PET-OMAD-S (machine-learned potential) predicts that WV (Cmme, no. 67) has a VRH shear modulus G of 80.92 GPa, a Young's modulus E in the Hill approximation of 217.3 GPa, a ν_H of 0.343, an aggregate compressional wave velocity V_P of 5.004 km/s, a transverse sound velocity v_t of the polycrystalline aggregate of 2.446 km/s and a Debye temperature from elastic wave velocities of 336.1 K.
r2SCAN predicts that rubidium hexafluororuthenate(V) (RbRuF6) (R-3m, no. 166) has a magnetic moment per atom of 0.4 μB per atom.
HSE06 gives yttrium oxide sulfide (Y2O2S) (C2/c, no. 15) (constrained to the Bi2O2S lattice) a computed minimum direct energy gap of 3.214 eV.
G0W0+BSE predicts that MgZnO2 (R3m) has a 589 nm refractive index with excitonic contributions included of 1.948.
PBEsol predicts that ZrSiC2 (Pmn2_1, no. 31) (constrained to the TiSiC2 lattice) has a computed band gap of 0.4 eV.
rVV10 gives TiNbSe4 (P2/m) (+2% biaxial strain in the (001) plane) a D(E) averaged from about 0.2 eV below to about 0.2 eV above E_F of 0.599 states/eV per atom, an elastic strain energy of 7.056 meV atom⁻¹ and an average of the two in-plane principal stresses (tension taken as positive) of 2.397 GPa.
PBEsol gives TaNa2CsS4 (I-42m, no. 121) an electron band mass of 1.02 m_0.
optB88-vdW predicts that HgTe (P3221) (+2.4% shear strain between [11-20] and [0001]) has an elastic strain energy of 0.901 meV atom⁻¹ and a shear stress of 0.363 GPa.
HSEsol gives alpha′-InAg3 (Pm-3m, no. 221) a computed band gap of 0.0 eV.
r2SCAN predicts that LaRbO2 (P6_3/mmc, no. 194) (remark: without LO-TO splitting) has a highest Γ-point phonon frequency of 438 cm⁻¹.
PET-OMat-S (machine-learned potential) gives A15 vanadium-gallium an E_form of -0.2 eV atom⁻¹.
r2SCAN gives CdCa2Si (Fm-3m, no. 225) a density ρ of 3.675 g/cm^3, an average nearest-neighbor distance ⟨d_NN⟩ of 3.187 angstrom, a lattice parameter a of 7.361 angstrom and a ⟨d⟩ from the Cd site to its 8 NNs of 3.187 angstrom.
LDA predicts that Heusler Co2FeGe (Fm-3m, no. 225) has an E_form of -0.2 eV atom⁻¹. When Co2FeGe (Fm-3m) is measured, the formation enthalpy is -46 kJ/mol (give or take 0.022, at 298 K, by direct synthesis calorimetry).
PBE0 gives Ca4Bi2O (I4/mmm) (+4.5% shear strain between [001] and [110]) a computed minimum direct energy gap of 2.433 eV.
HSE06 predicts that L12 PdNi3 (remark: without LO-TO splitting) has a highest Γ-point phonon frequency of 239 cm⁻¹.
PBEsol predicts that RhTiAs (F-43m, no. 216) has a total (electronic + ionic) dielectric constant of 26.